{"compound": "monoclinic CsCr5Se8", "space_group": "C2/m, #12", "system": "under 1 GPa pressure", "method": "PET-OMat-S (machine-learned potential)", "volume [Å³ per atom]": 22.1}
{"compound": "trigonal Hf2Ni12Si7", "space_group": "P-3, #147", "method": "r2SCAN meta-GGA", "volume [Å³ per atom]": 12.1}
{"compound": "Ge6Se5Te", "space_group": "C2/m", "method": "GGA-PBEsol", "volume [Å³ per atom]": 22.1}
{"compound": "rhombohedral Rb2K2ZnP2", "space_group": "R-3m, #166", "system": "+3.6% strain applied along the [1-100] axis", "method": "HSE06 hybrid DFT", "volume [Å³ per atom]": 37.5}
{"compound": "triclinic C16H8N2", "space_group": "P-1, #2", "system": "under 1.5 GPa pressure", "method": "HSE06+D3", "volume [Å³ per atom]": 9.5, "measured": "C16H8N2 (P-1) at ambient pressure: volume 10.38 Å³/atom (103 K, diffraction)"}
{"compound": "tetragonal Pb2Cd2SnS5", "space_group": "I4mm, #107", "method": "GGA-PBEsol", "volume [Å³ per atom]": 23.1}
{"compound": "Mn5Co", "space_group": "Amm2", "method": "r2SCAN meta-GGA", "volume [Å³ per atom]": 10.3}
{"compound": "orthorhombic Au2CdGeSe2Te2", "space_group": "Fmm2, #42", "method": "SevenNet-0 (machine-learned potential)", "volume [Å³ per atom]": 29.9}
{"compound": "Ga4TeS3", "space_group": "Pm", "method": "r2SCAN+D3(BJ)", "volume [Å³ per atom]": 23.9}
{"compound": "tetragonal Ca5Tl4Sn", "space_group": "P4/mmm, #123", "method": "HSE06 hybrid DFT", "volume [Å³ per atom]": 29.3}
{"compound": "tetragonal Nb5W4Co", "space_group": "P4/mmm, #123", "system": "(100) in-plane biaxial strain of -1.5%", "method": "r2SCAN meta-GGA", "remark": "not the ground state; doubtful", "volume [Å³ per atom]": 16.1}
{"compound": "GdRu2Si2", "space_group": "I4/mmm", "method": "HISS", "volume [Å³ per atom]": 16.5}
{"compound": "2H-YCuO2", "system": "(0001) in-plane biaxial strain of -4.5%", "method": "GGA-PBEsol", "volume [Å³ per atom]": 14.2}
{"compound": "orthorhombic Mg2Zn2S3Se", "space_group": "Cmm2, #35", "method": "GGA-PBEsol", "volume [Å³ per atom]": 21.6}
{"compound": "PdNb2S6", "space_group": "C2/m", "method": "vdW-DF2", "volume [Å³ per atom]": 21.9}
{"compound": "monoclinic C2H6Cl2SO", "space_group": "P2_1, #4", "method": "PET-MAD-S 1.6+D3(BJ) (machine-learned potential)", "volume [Å³ per atom]": 13.1}